AMSET without the carriers' screening of phonons (r2SCAN's bands fitted to HSE06's, with spin-orbit coupling) run on stannite Cu2ZnSiTe4 in I-42m finished: S (AMSET, ne = 10¹⁹ cm⁻³, T = 600 K) = -283 uV/K, polar optical phonon scattering rate of electrons in the pure crystal at 600 K = 26.4 per ps
DFT-HSE06 run on MgCdZn2S4 in I-42m finished: calculated Eg^dir = 3.21 eV, calculated fundamental gap including spin–orbit effects = 3.18 eV
DFT-r2SCAN run on B27 YCu finished: net spin moment = 0.00 μB/atom
DFT-r2SCAN run on PdGa2 in Fm-3m, no. 225 finished: bulk modulus B0 = 111 GPa
HSEsol run on Cd4TeS3 in Pmn21, no. 31 finished: calculated E_gap = 1.84 eV
Boltzmann equation in r2SCAN, with Zn's mass set to 138 run on Mg4ZnSe5 in Cmc21, no. 36, temperature: 300, mass of: Zn, mass: 138.0 finished: orientation-averaged phonon thermal conductivity at 300 K from the Boltzmann transport equation using r²SCAN and a modified mass for one element = 7.29 W m⁻¹ K⁻¹, largest eigenvalue of κ_lat (r2SCAN, phonon BTE, T = 300 K, one element's mass altered) = 9.37 W m⁻¹ K⁻¹, κ_lat along the lowest-conductivity axis (T = 300 K, BTE, r²SCAN, mass of one atomic species changed) = 5.80 W m⁻¹ K⁻¹, ratio of maximum to minimum directional lattice thermal conductivity at 300 K from the Boltzmann transport equation with r2SCAN and an altered atomic mass for one element = 1.61, isotopically pure average lattice thermal conductivity at 300 K (r2SCAN, BTE, one element's mass changed) = 7.65 W m⁻¹ K⁻¹, mean phonon Γ/ω at 300 K (r2SCAN BTE, atomic mass of one species altered) = 0.87 %
DFT-r2SCAN run on MnPdCr4S8 in F-43m, no. 216 finished: ΔHf = -0.94 eV atom⁻¹
DFT-HSE06 run on CuAsO4 in C2/c finished: calculated E_gap = 2.72 eV
DFT-r2SCAN run on La2MoO6 in I41/acd, (116) surface finished: surface energy per unit area = 0.59 J/m²
Boltzmann equation in the hybrid HSE06 run on BaSr2Y2Cu2PtO10 in Cm, no. 8 finished: relative coherence contribution to the lattice thermal conductivity at 300 K (BTE, HSE06) = 24.78 %, HSE06 average phonon linewidth-to-frequency ratio at 300 K = 4.0 %
r2SCAN, for the best-conducting or the mean polarisation run on ZrMoAl in Cmcm, no. 63 (remark: above a zero of ε1 at 0.93 eV that is too damped to count) finished: lowest plasmon resonance energy (max-conductivity or avg. polarization) = 17.91 eV
DFT-r2SCAN run on Ba4Nb14O23 in Cmmm, no. 65 finished: rms Fermi velocity = 2.73 10⁵ m/s, ωp (E ∥ a) = 1.05 eV, plasma frequency along the b axis = 1.35 eV, unscreened plasma frequency along c = 2.94 eV
r2SCAN+rVV10 run on BaAg2GeTe4 in I222 finished: net spin moment = 0.00 μB/atom
PBEsol, on the structure from r2SCAN0 run on FeSi-type RuSi in P213, no. 198 finished: PBEsol high-frequency dielectric constant = 44.63
DFT-r2SCAN run on In6Si2O7 in P-3, (10-10) surface finished: ionization potential (IP) = 4.44 eV
r2SCAN, on the structure from r2SCANh run on zinc-blende CdTe in F-43m finished: ion-clamped dielectric constant from the r2SCAN meta-GGA = 7.52; vs observed: electronic permittivity = 7.21
HSE06, on the structure from r2SCAN+U run on Ba2AlV2F11 in P32, no. 145 finished: high-frequency dielectric constant = 2.31
DFT-r2SCAN run on Nd2MgGe2 in P4/mbm, no. 127 finished: bulk modulus B0 = 71 GPa
DFT-HSE06 run on La2SnTe in C2/c, no. 15 finished: phonon mean free path at 50% cumulative lattice thermal conductivity at 300 K (BTE, HSE06) = 47.0 nm, relative contribution of four-phonon processes to the scattering of heat-carrying modes at 300 K, from the Boltzmann transport equation with HSE06 = 15.6 %, HSE06 isotope effect P = κ_pure/κ_nat − 1 on the lattice thermal conductivity at 300 K = 3.71 %
PBE0 run on Ca2SnO4 in Pbam, no. 55 finished: ΔHf = -2.55 eV atom⁻¹
DFT-r2SCAN run on Nb3B3C in Cmcm, no. 63 finished: line resistivity at 8 nm linewidth and 300 K (square cross-section, r2SCAN with any spin-orbit coupling correction) = 39.6 μΩ·cm, Drude relaxation time at 300 K (r2SCAN, with any spin-orbit correction) = 9.7 fs, phonon contribution to the resistivity at 77 K from Ziman's formula with the r2SCAN functional and any spin-orbit coupling (SOC) correction = 3.63 μΩ·cm, ωp (r2SCAN + SOC correction, if any) = 4.12 eV, phonon-limited TCR at 300 K (r2SCAN, including any SOC correction) = 0.412 % per K, maximum-to-minimum directional resistivity ratio = 2.34
DFT-r2SCAN run on Sc2Pt in Pnma, no. 62, (101)-oriented surface finished: work function Φ = 3.50 eV
r2SCAN+rVV10 run on Ag2MgGeSe4 in I-4, no. 82 finished: ΔHf = -0.52 eV atom⁻¹
DFT-PBEsol run on TiCd in P4/nmm, no. 129, (001)-oriented surface finished: work function Φ = 4.17 eV